Formula	Space group	System	Theory	Remark	Result	experiment
In4Ga2Sb3As3	P-4m2	-	LAK	doubtful: it includes the strain energy of another functional's geometry	ΔEf -0.33 eV per atom	-
Na2BaSrB2O6	Cm	-2% isotropic strain within the (100) plane	hybrid DFT (HSE06)	-	lattice constant a 9.506 angstrom; b-axis lattice constant 5.377 angstrom; c-axis length 6.037 angstrom; mass density 4.253 g/cm3; average nearest-neighbor distance ⟨dNN⟩ 1.742 angstrom; min. Ba–1NN distance 2.705 angstrom	-
rammelsbergite (NiAs2)	Pnnm	-	DFT (PBEsol)	-	average volume per atom 16.1 A^3/atom	volume 16.29 Å³/atom (diffraction)
PtZn2Cu4	R3m	cell parameters taken from NiZn2Cu4	DFT (PBEsol)	-	DOS near EF (about ±0.2 eV) 0.320 states/eV per atom	-
Nb2Si2CGe3	Cmm2	cell parameters taken from Pb2Si2CGe3	hybrid DFT (HSE06)	-	DOS near EF (about ±0.2 eV) 0.481 states/eV per atom	-
Ti2I5Br	Amm2	+1% isotropic strain within the (001) plane	DFT (LDA)	-	average volume per atom 30.5 A^3/atom	-
Fe5Co2Sn	I4/mmm	-	DFT (PBEsol)	-	total magnetic moment per atom 1.90 μB/atom	-
Mg3ZnGa2P2N8	P1	-	DFT (PBEsol)	-	ΔEf -0.80 eV per atom	-
Sc2In3Al2N7	I4mm	cell parameters taken from Sc2In3Ga2N7	DFT (PBEsol)	-	calculated Eg 0.00 eV	-
GdRhGa	P-62m	-	MACE-MPA-0 (machine-learned potential)	-	average volume per atom 19.6 A^3/atom	-
BiInTe3	R3m	-	RPA@r2SCAN	-	ΔEf -0.29 eV per atom	-
Mg2AgAu3Zn10	Cm	-	DFT (PBEsol)	-	ΔEf -0.16 eV per atom	-
Pd	Fm-3m	-	DFT (PBEsol)	doubtful	DOS near EF (about ±0.2 eV) 2.205 states/eV per atom	-
Ba2YAuO6	P4/mmm	P4/mmm ordered phase, 67% dissimilar pairs	DFT (PBEsol)	doubtful	DOS near EF (about ±0.4 eV) 0.734 states/eV per atom	-
HfN	P63/mmc	initialized in the P63/mmc phase	GW (G0W0 from PBE)	doubtful	mean Fermi velocity ⟨vF⟩ 7.110 10⁵ m/s	-
Fe4CoZn5	P4/mmm	-	PBEsol+SOC	-	DOS near EF (about ±0.2 eV) 0.738 states/eV per atom; highest spin moment of any atom 2.302 μ_B; maximum absolute site-resolved orbital moment m_orb 0.076 μ_B	-
VRu7	P-6m2	-	SevenNet-l3i5 (machine-learned potential)	without LO-TO splitting	top zone-centre optical mode 235 cm-1	-
Ni4ZnGaN2	P-6m2	-	r2SCAN+rVV10	-	average volume per atom 10.4 A^3/atom	-
stannite Cu2ZnSiS4	I-42m	-	DFT (r2SCAN)	-	mass density 4.049 g/cm3; average nearest-neighbor distance ⟨dNN⟩ 2.208 angstrom; lattice constant a 5.223 angstrom; c-axis length 10.49 angstrom; mean Si-site bond distance (CN = 4) 2.149 angstrom	Cu2ZnSiS4 (β, orthorhombic): density 3.981 g/cm³ (180 K, X-ray density)
C8H6F3NO	P-1	P = 4.5 GPa	rVV10	-	average volume per atom 8.1 A^3/atom	C8H6F3NO (P-1) at ambient pressure: volume 10.30 Å³/atom (150 K, diffraction)
zircon-type LuVO4	-	+3% isotropic strain within the (001) plane	AM05	-	calculated direct gap Eg,dir 3.023 eV	unstrained LuVO4 (I41/amd): band gap 3.87 eV (luminescence excitation spectra)
Co5Ni3Pt2	Amm2	-	SevenNet-l3i5 (machine-learned potential)	-	average volume per atom 12.0 A^3/atom	-
Zr2ZnAl	P4/mmm	-	DFT (PBEsol)	-	single-crystal elastic constant C13 91.78 GPa; single-crystal elastic constant C33 150.6 GPa; single-crystal elastic constant C44 90.30 GPa; Poisson's ratio (Voigt–Reuss–Hill average) 0.318; polycrystalline P-wave velocity 5.251 km s⁻¹; speed of sound (shear waves, polycrystal) 2.715 km s⁻¹	-
MgTaAu6	P4/mmm	-1.2% biaxial strain in the (100) plane	PET-MAD-S 1.6 (machine-learned potential)	-	average volume per atom 17.6 A^3/atom	-
Li2BeSnSe4	I-4	at 0.5 GPa	rev-vdW-DF2	-	calculated Eg 1.75 eV	-
In4Al2NAs5	P3m1	-3% biaxial strain in the (0001) plane, other dimensions held	PBE0	doubtful: the run may have ended in a false, metastable or unconverged electronic or spin state	calculated Eg 0.55 eV	-
Y3GaO	Pm-3m	-	DFT (PBEsol)	-	bulk elastic modulus 93 GPa	-
CrMnPd6	P4/mmm	-	PBEsol+DMFT	-	largest paramagnetic-state d-shell local moment at long times 4.138 μ_B; largest equal-time local magnetic moment of any d shell 4.218 μ_B	-
Mg2GeSe4	Fd-3m	+1.5% isotropic strain within the (001) plane	DFT (r2SCAN)	-	E_strained − E_unstrained 2.601 meV/atom; average in-plane stress (tensile positive) 1.216 GPa	-
Hf4O4TeS3	I4mm	-	DFT (r2SCAN)	-	onset energy of strong light absorption (abs. coeff. 10/μm) 2.842 eV; reflectivity R(λ = 589 nm) 25.22 %; refractive index at a wavelength of 589 nm 3.016; extinction coefficient k at 589 nm 0.062; refractive index at a wavelength of 193 nm 2.447; extinction coefficient k at 193 nm 1.786	-
Al8Pb	I4/mmm	-	PET-MAD-S 1.6 (machine-learned potential)	-	ΔEf 0.14 eV per atom	-
NiAl	R-3m	-	SCAN	doubtful: it includes the strain energy of another functional's geometry	ΔEf -0.48 eV per atom	NiAl (B2, Pm-3m): formation enthalpy -120 kJ/mol, or -0.61 eV/atom